Calculated properties

Task: estimate the PET-OMat-S (machine-learned potential) result for EuPbTe2 [#166].
Answer: cell volume per atom 35.8 Å3/atom

Task: estimate the PBE+D3(BJ) result for NbWSSe3 [P3m1] (+0.5% biaxial strain in the (0001) plane).
Answer: cell volume per atom 20.0 Å3/atom

Q: What does r²SCAN give for InAlN2 [P3m1] (+1.5% uniaxial strain along [0001])?
A: The cell volume per atom is 13.0 Å3/atom.

When ReB2 (P63/mmc) is measured, the volume is 9.08 Å³/atom (diffraction).
Task: estimate the PW91 result for hexagonal rhenium diboride.
Answer: cell volume per atom 9.2 Å3/atom

Q: What does BLYP give for Ge4Ni2PdRu [#6]?
A: The cell volume per atom is 16.0 Å3/atom.

Measurements on Sn (Fd-3m) find a volume of 34.19 Å³/atom (diffraction).
Q: What does GFN1-xTB (tight binding) give for α-elemental tin [#227]?
A: The cell volume per atom is 34.4 Å3/atom.

Q: What does rigid-ion Morse (force field) give for ordered Sn0.5Si0.5O2 [#65] ([100] axis strained uniaxially by -1%)?
A: The cell volume per atom is 10.0 Å3/atom.

In experiments on unstrained Ag (P63/mmc), the volume is 18.04 Å³/atom (diffraction).
Q: What does GFN1-xTB (tight binding) give for 4H-elemental silver [#194] (under biaxial strain of +2.4% in the (0001) plane)?
A: The cell volume per atom is 19.3 Å3/atom.